Benchmark for Al4ZrC4 (P-3m1)

Lattice constant a
- calculated, GGA-PBE: 3.352 Å
- calculated, r²SCAN: 3.34 Å
- lab: 3.325 Å (X-ray powder diffraction)

Lattice constant c
- calculated, GGA-PBE: 22.09 Å
- calculated, r²SCAN: 21.99 Å
- lab: 21.972 Å (X-ray powder diffraction)